| Compound | Space group | System | Method | Remark | Cell volume per atom [Å³/atom] | expt. |
|---|---|---|---|---|---|---|
| C26H10F4S4 | P2_1/c, no. 14 | - | HSE06+D3(BJ) | - | 11.4 | volume 11.46 Å³/atom (113 K, diffraction) |
| RhPd | I41/amd | +2% uniaxial strain along [001] | DFT-PBEsol | - | 14.1 | - |
| TiPrGe | P4/nmm, no. 129 | - | SevenNet-l3i5 (machine-learned potential) | - | 23.0 | volume 22.24 Å³/atom (diffraction) |
| Al2In3N5 | R-3m, no. 166 | - | PET-MAD-S 1.6 (machine-learned potential) | - | 10.8 | - |
| Pd2TiHfGe4 | P4mm, no. 99 | - | DFT-HSE06 | - | 16.3 | - |
| NaTaI6 | C2/m | +1% biaxial strain in the (010) plane | PET-MAD-S 1.6+D3(BJ) (machine-learned potential) | - | 38.3 | - |
| AlCrLu2O6 | P4/mmm, no. 123 | - | DFT-PBEsol | not the ground state | 10.2 | - |
| AlLaBaO4 | I4mm, no. 107 | - | DFT-PBEsol | - | 13.3 | - |
| Cs2N2F | C2/m, no. 12 | - | MS1 | - | 27.0 | - |
| In2MgSe4 | I422, no. 97 | at 4 GPa | DFT-PBEsol | - | 23.3 | - |
| Cu3V | Pm-3m, no. 221 | - | DFT-HSE06 | - | 13.3 | - |
| Sn2CaS3 | P-3m1, no. 164 | - | HISS | - | 24.3 | - |
| Mg3Zn3S4Se2 | P3m1 | +2% uniaxial strain along [1-100] | DFT-HSE06 | - | 22.6 | - |
| HfOBr2 | R3m, no. 160 | at 0.5 GPa | PET-OMAD-S+D3(BJ) (machine-learned potential) | - | 19.2 | - |
| Ga2Co4FeMn | R3m, no. 160 | R3m order with 50% unlike pairs | DFT-r2SCAN | - | 11.6 | - |
| In2AsAl2P5 | I-4m2 | - | DFT-r2SCAN | - | 22.7 | - |
| Cu2La2O5 | Pbam, no. 55 | +1.6% biaxial strain in the (100) plane | PET-MAD-S 1.6 (machine-learned potential) | - | 12.4 | unstrained Cu2La2O5 (Pbam): volume 12.44 Å³/atom (10 K, diffraction) |
| MnTbSb2 | P4/nmm, no. 129 | +2.4% biaxial strain in the (001) plane | DFT-PBEsol | - | 22.9 | - |
| ZrSc8N6 | R-3, no. 148 | at 1.5 GPa | DFT-PBEsol | - | 13.7 | - |
| Hf2PbSrO6 | Pmma, no. 51 | Pmma order with 33% unlike pairs | MACE-MPA-0 (machine-learned potential) | - | 14.1 | - |
| Ag3Sr | R-3m, no. 166 | - | DFT-PBEsol | - | 24.2 | - |
| Zr2TiMg3 | P4/mmm | - | HSE12s | - | 20.7 | - |
| rutile HfO2 | - | - | DFT-r2SCAN | - | 12.4 | HfO2 (P21/c): volume 11.53 Å³/atom (diffraction) |
| VTi3CN | Amm2, no. 38 | - | MACE-MPA-0 (machine-learned potential) | - | 12.2 | - |
| C14H16Cl2N2O6 | P-1, no. 2 | -1.2% biaxial strain in the (100) plane | rVV10 | - | 9.4 | unstrained C14H16Cl2N2O6 (P-1): volume 9.91 Å³/atom (180 K, diffraction) |
| TiNi2Au | P4/mmm | - | SevenNet-0 (machine-learned potential) | - | 13.5 | - |
| CuIrNb2Ti2 | P4/mmm, no. 123 | - | PET-MAD-S 1.6 (machine-learned potential) | - | 15.9 | - |
| Pt4YCa3 | I4/mmm, no. 139 | +0.75% uniaxial strain along [001] | DFT-PBEsol | - | 20.4 | - |
| ReMoS4 | Pmmn, no. 59 | - | rVV10 | - | 18.4 | - |
| InSbSe2 | P4/mmm, no. 123 | - | DFT-PBEsol | - | 25.2 | - |
| GaMgF5 | C2/c, no. 15 | - | DFT-PBEsol | - | 11.9 | - |
| Pb3SnIn2Fe6 | Imm2, no. 44 | - | SevenNet-0 (machine-learned potential) | not the ground state | 19.6 | - |